- B2 nickel monoaluminide: r²SCAN atomic volume 11.7 A^3/atom [measured: volume = 11.96 Å³/atom (diffraction)]
- CsAsSe6 (Pmn21): a learned potential, on slabs that it relaxed and DFT didn't Wulff-averaged surface energy from slabs optimized by a machine learning interatomic potential without DFT relaxation 0.15 J/m², percentage area of the dominant form in the equilibrium habit, from slabs optimised with a machine-learned interatomic potential and not DFT 38 %, Wulff shape flatness (MLIP-relaxed slabs, no DFT relaxation) 1.2, elongation of the equilibrium crystal shape from slabs relaxed with a machine-learned potential rather than DFT 1.17, ECS sphericity from MLFF-relaxed slabs without DFT relaxation 0.92
- Co7Al (Fm-3m): r²SCAN ΔEf -0.07 eV per atom
- Ba4Al6O12(O2) (Fmm2): DD-r2SCANH with spin-orbit coupling energy by which the lowest direct gap exceeds the band gap with the DD-r2SCANH functional 0.04 eV
- CuGa2O3(OH) (P21/m): the RPA on parting layers (on PBEsol's orbitals, with r2SCAN+D4's spacing and relaxation) exfoliation energy in the random phase approximation 73.2 meV/Å²
- Sr5LaV2O7N3 (P-1): r²SCAN volumetric mass density 5.06 g/cc, energy relative to the most stable decomposition products 27 meV per atom, atomization energy per atom 5.73 eV per atom
- Rb2AgVTe4 (Fddd): HSE calculated VBM–CBM gap 1.37 eV
- NaReN2(11-28) (P63/mmc): r2SCAN+rVV10 surface energy per unit area 2.00 J/m²
- Ge16IF31 (P1): r2SCAN+D4 volumetric mass density 3.73 g/cc
- Zn2ScAlO5 (P63/mmc): r²SCAN calculated VBM–CBM gap 3.32 eV
- Ni3Al2Si3 (R3m): r²SCAN magnetic moment 0.00 μ_B/atom
- Ta2Co9Ga (P-3m1): r²SCAN atomic volume 11.7 A^3/atom